Computed values

Calculations on AgI in F-43m (on the r2SCAN+rVV10 structure) with DFT-HSE06 (remark: on the structure from r²SCAN+rVV10) yield an ε_inf of 4.41. In the lab, it shows an electronic permittivity of 4.72 (zinc blende).

Calculations on α-CuN3 with revPBE yield an ε_inf of 2.42.

With DFT-PBE, we obtain for rock-salt BaO in Fm-3m an ε_inf of 4.18. When BaO (Fm-3m) is measured, the electronic permittivity is 3.8 (rock-salt).

With B3LYP, we obtain for montebrasite (LiAl(PO4)(OH)) an ε_inf of 2.57.

With HSEsol, we obtain for LiBaF3 in Pm-3m an ε_inf of 2.49.

With DFT-r2SCAN, we obtain for YAG (Y3Al5O12) in Ia-3d an ε_inf of 3.40. In experiments on it, the electronic permittivity is 3.5 (garnet).

With B3LYP, we obtain for BaTm2ZnO5 in Pnma an ε_inf of 3.93.

With r2SCAN0, we obtain for double perovskite Ca2InNbO6 an ε_inf of 3.92.

Calculations on InI in Cmcm with r2SCANh yield an ε_inf of 7.73. When InI (Cmcm) is measured, the electronic permittivity is 7.7.

With revPBE+D3, we obtain for Bi4O3(BO3)2 in P21/c an ε_inf of 5.50.

Calculations on BiNbO4 in Pnna (lattice parameters and atomic positions from r2SCAN+rVV10) with DFT-r2SCAN yield an ε_inf of 5.64.

With HSE06+D3, we obtain for wolframite NiWO4 (remark: D3 may have made this false) an ε_inf of 4.91.

Calculations on tetragonal SrMoO4 with r2SCAN+D3 yield an ε_inf of 3.49.

Calculations on scheelite-type PbMoO4 with DFT-HSE06 yield an ε_inf of 4.49.

With r2SCAN with independent particles and G0W0's gap, we obtain for wurtzite GaN in P63mc (at the r2SCAN geometry) an ε_inf of 4.81. In experiments on it, the electronic permittivity is 5.35 (wurtzite, high-frequency).

With DFT-PBE, we obtain for α-LiZnPO4 an ε_inf of 2.67.

Calculations on PbO in P4/nmm with HSE06+D3 yield an ε_inf of 5.92.

Calculations on CaSi2B2O8 in Pnma with B3LYP yield an ε_inf of 2.60.

Calculations on MgNb2O6 in Pbcn with r2SCAN+D3 yield an ε_inf of 4.57.

Calculations on NaV2O5 in Pmmn (on the r2SCAN+U structure) with r2SCAN+U with independent particles and HSE06's gap yield an ε_inf of 6.13. Experiment gives NaV2O5 (Pmmn) an electronic permittivity of 3.9 (single crystal, along c, 300 K, oscillator fit to infrared reflectivity).

With HSEsol, we obtain for chalcopyrite CdSiAs2 in I-42d an ε_inf of 10.7. In the lab, it shows an electronic permittivity of 11.6 (in the basal plane).

With DFT-PBEsol, we obtain for spinel CdCr2S4 an ε_inf of 11.0. As measured, CdCr2S4 (Fd-3m) has an electronic permittivity of 7.84 (spinel, 79 K).

With BLYP, we obtain for 3C-SiC in F-43m an ε_inf of 6.78. As measured, it has an electronic permittivity of 6.38 (3C, 298 K).

With r2SCAN with independent particles and r2SCAN's gap, we obtain for chalcopyrite CdGeP2 in I-42d (on the r2SCAN structure) an ε_inf of 11.1. In experiments on it, the electronic permittivity is 9.85 (chalcopyrite).

With RPBE, we obtain for BaMnO3 in P63mc an ε_inf of 5.38.

With DFT-PBE, we obtain for tetragonal scheelite BiVO4 an ε_inf of 6.95.

With DFT-r2SCAN, we obtain for zincite (ZnO) an ε_inf of 4.31. When ZnO (P63mc) is measured, the electronic permittivity is 3.75 (wurtzite).

Calculations on corundum-type Mg4Ta2O9 in P-3c1 (on the r2SCAN+rVV10 structure) with DFT-r2SCAN yield an ε_inf of 3.59.

Calculations on 6H-B Ba3NiSb2O9 (crystal structure from r2SCAN with D4 dispersion) with PBEsol+U (remark: on the structure from r²SCAN+D4) yield an ε_inf of 4.77.

Calculations on columbite CoNb2O6 with PBE0 yield an ε_inf of 4.83.

Calculations on trigonal Se with HSE06+D3 yield an ε_inf of 10.3. When it is measured, the electronic permittivity is 6.6 (in the basal plane, crystalline, infrared).

With r2SCAN0, we obtain for X2 phase Y2SiO5 an ε_inf of 3.05. In the lab, Y2SiO5 (C2/c) shows an electronic permittivity of 3.12 (middle principal value, infrared generalized ellipsometry).